formula & symmetry & case & measured & method & mean atomic volume [Å³ per atom] \\
\hline
Li3AsSe4 & P-43m & - & - & BEEF-vdW & 25 \\
high-temperature V3O5 & C2/c & - & volume = 10.17 Å³/atom (diffraction) & PET-OMat-S (machine-learned potential) & 11 \\
C6H18SSi2 & C2/c & at 8 GPa & C6H18SSi2 (C2/c) at ambient pressure: volume = 10.43 Å³/atom (100 K, diffraction) & HSE06+D3 & 7 \\
C4 Mo1 Ta3 & Pm$\bar{3}$m & - & - & PBEsol & 11 \\
Cd1 Ge1 O6 Te1 & P$\bar{3}$1m & -1.5% biaxial strain in the (0001) plane & - & rev-vdW-DF2 & 13 \\
Ir4 Mo1 Ni2 W5 & Cm & -1.2% biaxial strain in the (001) plane & - & PBEsol & 14 \\
CdTeSe2 & C2/m & - & - & vdW-DF3-opt2 & 26 \\
KGaSnS4 & I-4 & - & - & BEEF-vdW & 30 \\
Au1 N2 Nb1 & R$\bar{3}$m & - & - & HSE06 & 13 \\
Ag1 Au7 Cu1 Sn2 & Cm & -1.5% uniaxial strain along [100] & - & r2SCAN & 19 \\
C$_2$H$_2$N$_6$O$_4$ & P2$_1$/c & at 6 GPa & C2H2N6O4 (P21/c) at ambient pressure: volume = 11.47 Å³/atom (293 K, diffraction) & HSE06+D3(BJ) & 9 \\
Cd3 Hg2 Se4 Te1 & Imm2 & - & - & PBE0-1/3 & 30 \\
Ca2MoO4 & Cmce & at 8 GPa & - & r2SCAN & 12 \\
MgNb2O6 & P-31m & - & MgNb2O6 (Pbcn): volume = 11.31 Å³/atom (diffraction) & SevenNet-l3i5 (machine-learned potential) & 12 \\
Mn1 N1 S1 Sc1 & P4/mmm & - & - & r2SCAN & 14 \\
Ir2 Mg2 Nb1 Ti1 Zn2 & P$\bar{4}$m2 & - & - & rev-vdW-DF2 & 15 \\